Computed values

- orthorhombic PdPt<sub>2</sub>Ni<sub>2</sub> in Imm2: r²SCAN+rVV10 (remark: doubtful: it includes the strain energy of another functional's geometry) ΔH<sub>f</sub> -0.03 eV/atom
- orthorhombic Nd<sub>2</sub>Fe<sub>2</sub>Al in Cmce: PBE ΔH<sub>f</sub> -0.05 eV/atom
- Mn2FeTe3 in R32: PBE ΔH<sub>f</sub> -0.01 eV/atom
- C15 CaPd<sub>2</sub> in Fd-3m: vdW-DF-cx ΔH<sub>f</sub> -0.72 eV/atom
- YInAl2N4 in Cm: PBE ΔH<sub>f</sub> -0.73 eV/atom
- cubic MnFe<sub>2</sub>O<sub>4</sub> in F-43m: PBEsol ΔH<sub>f</sub> -1.27 eV/atom [measured: MnFe2O4 (spinel, Fd-3m): formation enthalpy = -292.8 kcal/mol, or -1.814 eV/atom (298 K, galvanic cell EMF)]
- trigonal AuCuSn<sub>2</sub> in P-3m1: MS2 (remark: doubtful: it includes the strain energy of another functional's geometry) ΔH<sub>f</sub> -0.17 eV/atom
- tetragonal Ta<sub>3</sub>Al<sub>5</sub> in P4/mmm: PET-OMAD-S (machine-learned potential) ΔH<sub>f</sub> -0.22 eV/atom
- WTaTe4 in P-3m1: rVV10 ΔH<sub>f</sub> -0.10 eV/atom
- orthorhombic YAgSe<sub>2</sub> in P2<sub>1</sub>2<sub>1</sub>2<sub>1</sub>: r²SCAN ΔH<sub>f</sub> -1.44 eV/atom
- Pt3In5Al in P3m1: PBE (remark: doubtful: it includes the strain energy of another functional's geometry) ΔH<sub>f</sub> -0.44 eV/atom
- trigonal PbMgSeTe in P3m1: r²SCAN (remark: doubtful: it includes the strain energy of another functional's geometry) ΔH<sub>f</sub> -0.79 eV/atom
- orthorhombic BaCaHf<sub>2</sub>O<sub>6</sub> in Amm2: SevenNet-0 (machine-learned potential) ΔH<sub>f</sub> -3.37 eV/atom
- orthorhombic MoRu in Amm2: r²SCAN (remark: doubtful: it includes the strain energy of another functional's geometry) ΔH<sub>f</sub> 0.20 eV/atom
- orthorhombic SmTiFe<sub>11</sub>C in Imm2: PBE ΔH<sub>f</sub> -0.07 eV/atom
- monoclinic Pd<sub>4</sub>GeSi in C2/m: PBE ΔH<sub>f</sub> -0.49 eV/atom
- trigonal SnSiC<sub>2</sub> in P-3m1: r²SCAN (remark: doubtful: it includes the strain energy of another functional's geometry) ΔH<sub>f</sub> 0.81 eV/atom
- TaMoS2Te2 in P-6m2: PBE+D3(BJ) ΔH<sub>f</sub> -0.71 eV/atom
- Cd2Sn2S3Te in P3m1: PBEsol ΔH<sub>f</sub> -0.36 eV/atom
- ReMoSe4 in P-3m1: PBE+D3(BJ) ΔH<sub>f</sub> -0.39 eV/atom
- orthorhombic Er<sub>3</sub>Co<sub>2</sub>Si<sub>3</sub> in Cmcm: PBE ΔH<sub>f</sub> -0.77 eV/atom
- Si2GeSn in P3m1: PBE ΔH<sub>f</sub> 0.16 eV/atom
- O6RuSnSr2 in P4/mmm: MACE-MPA-0 (machine-learned potential) ΔH<sub>f</sub> -2.07 eV/atom
- monoclinic TiIrNi<sub>2</sub>Si<sub>4</sub> in Pm: LDA (remark: doubtful: it includes the strain energy of another functional's geometry) ΔH<sub>f</sub> -0.52 eV/atom
- hexagonal TiCo in P-6m2: PBEsol ΔH<sub>f</sub> -0.04 eV/atom [measured: TiCo (Pm-3m): formation enthalpy = -82.6 kJ/mol (298 K, direct synthesis calorimetry)]
- Li2IrGa in F-43m: optB86b-vdW ΔH<sub>f</sub> -0.41 eV/atom
- tetragonal PbCdS<sub>2</sub> in I4/mcm: r²SCAN ΔH<sub>f</sub> -0.60 eV/atom
- MoReS4 in P-6m2: SevenNet-0 (machine-learned potential) (remark: doubtful: it includes the strain energy of another functional's geometry) ΔH<sub>f</sub> -0.64 eV/atom
- monoclinic HfZrO<sub>4</sub> in C2/m: r²SCAN ΔH<sub>f</sub> -3.83 eV/atom
- Ga4SnSiO10 in Amm2: r²SCAN ΔH<sub>f</sub> -2.10 eV/atom
- Zr2Nb4C3 in P-3m1: PET-OMat-S (machine-learned potential) ΔH<sub>f</sub> -0.53 eV/atom
- CN2Ta2W in Pm: r²SCAN+rVV10 (remark: doubtful: it includes the strain energy of another functional's geometry) ΔH<sub>f</sub> -0.81 eV/atom